DFT results

CdS in P63mc; PBE+D3; calculated bandgap energy: 1.04 eV [observed: CdS (phase not stated): band gap = 2.42 eV (direct, bulk)]
trigonal TaSi₄C₅ in P3m1, #156; GFN1-xTB (tight binding) (remark: without LO-TO splitting); highest phonon wavenumber at q = 0 (without LO–TO splitting): 807 cm-1
monoclinic YSc₂In₂N₅ in Cm, #8, -3% biaxial strain in the (001) plane; PBE; distance from nitrogen to the furthest atom in its first coordination sphere: 2.599 angstrom; strain along the (001) plane normal: 2.685 %
Ni3TeO6 in R3; PBE; largest local magnetic moment (spin contribution): 1.461 Bohr magnetons [observed: ordered moment = 1.93 μB (for Ni, taken as equal on the three Ni sites, at 1.5 K, by neutron diffraction, on a powder)]
α-quartz silicon dioxide in P3₁21, #152, +3% biaxial strain in the (11-20) plane; BKS (force field); strain-induced change in total energy: 7.646 meV atom⁻¹; average in-plane normal stress (+ tensile, − compressive): 3.056 GPa
rhombohedral Al₇P₃As₂Sb₂ in R3m, #160, -4.5% biaxial strain in the (0001) plane, other dimensions held; SevenNet-0 (machine-learned potential); strain-induced change in total energy: 51.36 meV atom⁻¹; average in-plane normal stress (+ tensile, − compressive): -8.280 GPa
monoclinic Sc₃In₂Al₃N₈ in Cm, #8; SCAN; orientationally averaged effective hole mass (harmonic average): 0.514 mₑ
orthorhombic ordered Zr₀.₅Ti₀.₅Si in Pmn2₁, #31; PET-OMAD-S (machine-learned potential) (remark: without LO-TO splitting); highest phonon wavenumber at q = 0 (without LO–TO splitting): 426 cm-1
rutile GeO2 in P42/mnm; PBE; energy relative to the C2/c phase: -90.03 meV atom⁻¹
cubic lutetium monosulfide (LuS) in F-43m, #216; PBEsol; volumetric mass density: 6.730 g/cm³; mean distance to the closest neighbouring atom: 2.550 angstrom; unit-cell edge length a: 5.890 angstrom; minimum nearest-neighbour distance for Lu: 2.550 angstrom
Ta3WC2N2 in Cm, +2.4% biaxial strain in the (100) plane; TPSS; DOS within ~0.2 eV of EF: 0.414 states/eV per atom
trigonal La₂AlLuO₆ in P3m1, #156; revPBE (remark: doubtful: it includes the strain energy of another functional's geometry); heat of formation: -2.94 eV per atom
HfZrTiN3 in Imm2; PBEsol; unit-cell edge length a: 3.135 angstrom; cell length b: 4.442 angstrom; lattice parameter c: 9.396 angstrom; volumetric mass density: 9.126 g/cm³; mean distance to the closest neighbouring atom: 2.188 angstrom; shortest N–X distance (X in the first shell): 2.177 angstrom
tetragonal Cs₂SnBrI₅ in I4mm, #107; PET-OMAD-S (machine-learned potential); heat of formation: -1.13 eV per atom
orthorhombic ordered PdGe₀.₅Si₀.₅ in Pmc2₁, #26, +3% biaxial strain in the (001) plane; SCAN; DOS within ~0.2 eV of EF: 0.264 states/eV per atom
Co3Mn2S2 in R-3m, -3% biaxial strain in the (0001) plane; PBE; total magnetic moment per atom: 1.02 μ_B/atom
ScIn2GaO6 in R3; PBE (remark: doubtful); orientationally averaged effective hole mass (harmonic average): 1.944 mₑ
LaLuAl2O6 in P-3m1; PBE; calculated bandgap energy: 3.39 eV
monoclinic PtPdSi₂ in P2₁/m, #11; r²SCAN; DOS within ~0.2 eV of EF: 0.228 states/eV per atom
monoclinic Hf₂N₂O in P2₁/m, #11; PBEsol; calculated lowest direct bandgap: 1.712 eV
tetragonal CuSnO₂ in P4mm, #99, +1% biaxial strain in the (001) plane, other dimensions held; rev-vdW-DF2; mean distance to the closest neighbouring atom: 2.039 angstrom; shortest Cu–X distance (X in the first shell): 1.962 angstrom; distance from copper to the furthest atom in its first coordination sphere: 1.962 angstrom
hexagonal ordered GaTe₀.₅Se₀.₅ in P6₃mc, #186, +3% biaxial strain in the (0001) plane; LDA; cell volume per atom: 27.2 A^3/atom
InScSTe₂, 2D sheet, -1% biaxial strain in its plane; LAK (remark: doubtful); electron affinity χ: 4.58 eV
hexagonal nickel monosulfide; SevenNet-l3i5 (machine-learned potential); cell volume per atom: 13.3 A^3/atom [observed: volume = 13.71 Å³/atom (300 K, diffraction)]